First-principles data

## BiSbSeTe₂ (R3m, #160), ultrathin sheet, 2 layers
HSE06@PBE results
computed band gap: 0.8 eV

## cubic cadmium selenide (F-43m, #216), (110) slab, 8.6 Å film
GLLB-SC results
computed band gap: 2.6 eV
lab value: bulk CdSe (sphalerite, F-43m): band gap 1.7 eV (300 K, direct)

## antimony selenide (Sb₂Se₃) (Pnma, #62), ultrathin sheet, 2 layers
HSE06@PBE results
computed band gap: 1.2 eV
lab value: bulk Sb2Se3 (Pnma): band gap 1.2 eV (300 K)

## hcp gold (P6₃/mmc, #194), (0001) slab, 7.3 Å film
DFT (PBE) results
computed band gap: 0.0 eV
lab value: bulk Au (Fm-3m): band gap 0 eV (a metal, no gap)

## alpha-tin selenide, ultrathin sheet, 2 layers
rVV10 results
remark: doubtful
computed band gap: 0.8 eV
lab value: SnSe (alpha phase monolayer, staggered black-phosphorus type, Pnma): band gap 2.12 eV (monolayer, film, 4.2 K, scanning tunneling spectroscopy)

## NiFe, slab model of the (110) surface, about 9 Å thick ({100} on the underlying cubic axes), with Mn for the outermost Fe
DFT (PBEsol) results
computed band gap: 0.0 eV

## Cs2ZnCl4 (P21/m)
HSE06@PBE results
computed band gap: 6.1 eV

## NaGa₄ (I4/mmm, #139)
DFT (PBEsol) results
computed band gap: 0.0 eV

## PbSi₃C₂Ge₂ (Pm, #6)
DFT (PBE) results
computed band gap: 0.0 eV

## zinc-blende ZnS
DFT (PBEsol) results
computed band gap: 2.1 eV
lab value: band gap 3.6 eV (β, 0 K)

## TaVSn₄S₂Se₁₀, ultrathin sheet
DFT (PBE) results
computed band gap: 0.0 eV

## orthorhombic barium chloride, (001) slab, 4.7 Å film
DFT (r2SCAN) results
computed band gap: 6.4 eV

## 3R-indium monoselenide, ultrathin sheet, 2 layers
optB88-vdW results
computed band gap: 1.0 eV
lab value: InSe (layered, R3m): band gap 1.25 eV (few layers, 300 K, photocurrent spectroscopy)

## Li₂GaPTe (P4/mmm, #123), (110) slab, 10.1 Å film
DFT (PBE) results
computed band gap: 0.0 eV

## wurtzite magnesium telluride, (10-10) slab, 11.9 Å film
DFT (LDA) results
computed band gap: 2.4 eV
lab value: bulk MgTe (β, wurtzite, P63mc): band gap 3.49 eV (direct)

## Cr2MoO9 (Cmmm)
DFT (PBE) results
computed band gap: 0.0 eV